At the r²SCAN+U level, CrWO4F2 in No. 1 shows a net magnetization of 0.25 Bohr magnetons per atom.
At the HSE06 level, antifluorite Rb2O in Fm-3m shows an atomic volume of 25.9 Å3/atom. In experiments on it, the volume is 25.52 Å³/atom (diffraction).
At the r²SCAN+rVV10 level, V2O2F in No. 12 shows a density of states at the Fermi energy of 0.13 per eV per atom.
At the r²SCAN+U+rVV10 level, LaAcNiO4 in No. 107 shows a computed electronic band gap of 1.82 eV.
At the HSE06 level, RbGeIO6 in No. 149 shows a computed smallest valence-to-conduction band separation at the same k-point of 4.78 eV.
According to rev-vdW-DF2, CuBr2 in C2/m has a density ρ of 4.95 g/cc, an energy relative to competing phases of -42 meV atom⁻¹ and a density of states at the Fermi energy of 0.69 per eV per atom. In the lab, it shows a density of 4.77 g/cm³ (monoclinic, 298 K).
According to r²SCAN+rVV10, BaLa2Se4 in No. 122 has a formation energy per atom of -2.38 eV/atom.
According to r²SCAN, LiBiO2 in No. 72 has a formation energy per atom of -1.50 eV/atom.
At the r²SCAN+U level, MgMoO4 in No. 216 shows a net magnetization of 0.00 Bohr magnetons per atom.
According to r²SCAN, monoclinic Cu2SiS3 in Cc has a formation energy per atom of -0.55 eV/atom.
According to r²SCAN+U+V, Na2HgMoF4 in No. 87 (element: Mo) has a mean U_LR (r2SCAN) of 3.70 eV and an average metal–ligand intersite Hubbard V from linear response (r2SCAN) of 0.85 eV.
According to r²SCAN, SrGeN2 in No. 119 has a net magnetization of 0.00 Bohr magnetons per atom.
At the r²SCAN level, Ni3Pt in No. 194 shows a computed electronic band gap of 0.00 eV.
According to r²SCAN, Li2BaSe2 in No. 139 has a net magnetization of 0.00 Bohr magnetons per atom.
According to r²SCAN+rVV10, Bi25O24Cl27 in No. 6 (NSP calculation) has a modulus of rigidity of 19.5 GPa and a Young's modulus of elasticity of 48.3 GPa.
According to r²SCAN, CsSe3Cl in No. 3 has a density ρ of 3.71 g/cc, an energy relative to competing phases of 41 meV atom⁻¹ and an atomisation energy per atom of 2.77 eV/atom.
According to PBE, Pt5InAs in No. 123 has a density ρ of 16.19 g/cc, an energy relative to competing phases of 113 meV atom⁻¹, an atomisation energy per atom of 4.93 eV/atom and a density of states at the Fermi energy of 0.25 per eV per atom.
At the r²SCAN+U level, CuCr2O4 in I41/amd shows an atomic volume of 10.2 Å3/atom. Experiment gives it a volume of 10.10 Å³/atom (293 K, diffraction).
At the PBE level, CaOs4B4 in No. 86 shows a computed electronic band gap of 0.00 eV.
At the PBE level, SrHfCl6 in No. 70 shows a density ρ of 2.86 g/cc, an energy relative to competing phases of 10 meV atom⁻¹ and an atomisation energy per atom of 4.19 eV/atom.
At the r²SCAN level, B2 AuZn in Pm-3m shows a formation energy per atom of -0.22 eV/atom. In the lab, it shows a formation enthalpy of -46.1 kJ/mol (298 K).
According to r²SCAN, LuWO4Cl in No. 2 has a density ρ of 6.46 g/cc, an energy relative to competing phases of -18 meV atom⁻¹ and an atomisation energy per atom of 6.37 eV/atom.
At the r²SCAN+rVV10 level, Mn4CrS5 in No. 82 shows an atomic volume of 20.7 Å3/atom.
At the HSEsol level, ordered In0.25Al0.75P in No. 215 shows a computed smallest valence-to-conduction band separation at the same k-point of 2.29 eV, a density ρ of 3.11 g/cc and an energy relative to competing phases of 10 meV atom⁻¹.
According to PBE, NaSrLuCl6 in No. 163 has a formation energy per atom of -2.27 eV/atom.
According to r²SCAN, K2Ni3S4 in No. 70 has a computed electronic band gap of 0.97 eV.
According to PBE, L12 Pd3Cu has a net magnetization of 0.00 Bohr magnetons per atom.
According to r²SCAN, VRuP in No. 62 (NSP calculation) has an atomic volume of 12.9 Å3/atom.
At the r²SCAN level, Gd6Hg2N in P4/mmm shows an atomic volume of 25.4 Å3/atom.
At the r²SCAN level, TiB2 in I41/amd shows an atomic volume of 8.4 Å3/atom. When TiB2 (P6/mmm) is measured, the volume is 8.55 Å³/atom (diffraction).
At the PBE level, Zr4Os3Cl2 in I4/mmm shows an atomic volume of 20.3 Å3/atom.
According to r²SCAN+rVV10, Pb2CuO2Br in No. 12 has a density ρ of 7.58 g/cc, an energy relative to competing phases of 51 meV atom⁻¹ and an atomisation energy per atom of 3.95 eV/atom.